Simulation summary

HSE06@PBE run on SiO2 (Ibam), at 8 GPa finished: theoretical energy gap = 6.98 eV; vs lab value: SiO2 (hexagonal, P3121) at ambient pressure: band gap = 8.9 eV (direct)
AM05 run on rhombohedral elemental bismuth (R-3m), +3% uniaxial deformation along [1-100] (remark: doubtful: the cells may differ in a second way, such as a distortion that only some of them made, so their differences needn't come from the stated change) finished: average volume per atom = 34.5 Å³ per atom; vs lab value: unstrained Bi (R-3m): volume = 35.38 Å³/atom (diffraction)
PBE run on trigonal Bi2Li3Na3 (P3m1) finished: shear modulus (VRH average) = 10.35 GPa, Young's modulus E in the Hill approximation = 26.33 GPa, single-crystal elastic constant C11 = 36.67 GPa, single-crystal elastic constant C12 = 18.43 GPa, single-crystal elastic constant C13 = 3.71 GPa
rSCAN run on tetragonal AgBS2 (I-42d) finished: electron effective mass m* = 0.38 mₑ
PBE0 run on wurtzite cadmium(II) selenide finished: theoretical min. direct gap = 2.091 eV; vs lab value: band gap = 1.74 eV (300 K)
PET-OMAD-S+D3(BJ) (machine-learned potential) run on monoclinic InSc3N4 (C2/m) finished: average volume per atom = 11.2 Å³ per atom
PBEsol run on ZnN2O6 (Pa-3), -4.5% biaxial strain in the (110) plane finished: average volume per atom = 11.2 Å³ per atom
GLLB-SC run on Y2SiGeO7 (Cm), -3% uniaxial strain along [010], other dimensions held (remark: doubtful) finished: harmonic mean of the directional hole effective masses = 2.961 mₑ
vdW-DF run on trigonal PbGe5C2 (P3m1) finished: average volume per atom = 21.1 Å³ per atom
PBE run on orthorhombic AlIn3Sb3As (Pmmm), -0.8% uniaxial deformation along [100] finished: average DOS within approximately ±0.2 eV of the Fermi level = 0.492 states/eV per atom, energy difference ΔE with respect to the unstrained lattice = 0.306 meV atom⁻¹, uniaxial stress (+ tensile, − compressive) = -0.440 GPa
PBEsol run on CoAgAl2 (P4/mmm), spins alternating (001) planes finished: average volume per atom = 13.6 Å³ per atom
PBEsol run on rhombohedral ZnHgSe2 (R3m) finished: a = 4.149 Å, cell length c = 20.54 Å, density ρ = 6.897 g/cc, ⟨dNN⟩ = 2.496 Å, minimum distance from Zn to its nearest neighbors = 2.430 Å, maximum first-shell Zn–neighbour separation r_max = 2.499 Å
PBEsol run on Ta8Nb2C5 (C2/m), +3% uniaxial strain along [100] finished: average DOS within approximately ±0.4 eV of the Fermi level = 0.343 states/eV per atom, energy difference ΔE with respect to the unstrained lattice = 15.08 meV atom⁻¹, uniaxial stress (+ tensile, − compressive) = 10.87 GPa
PBE run on hexagonal Mn2SSe (P-6m2), under an applied pressure of 20 GPa finished: net magnetization = 0.00 μ_B/atom
r2SCAN run on monoclinic Pb4MgS3Se2 (Cm), +4.5% shear, axes [001] and [010] finished: electron effective mass m* = 0.23 mₑ
LDA run on LiAg2 (P-62m) finished: theoretical energy gap = 0.00 eV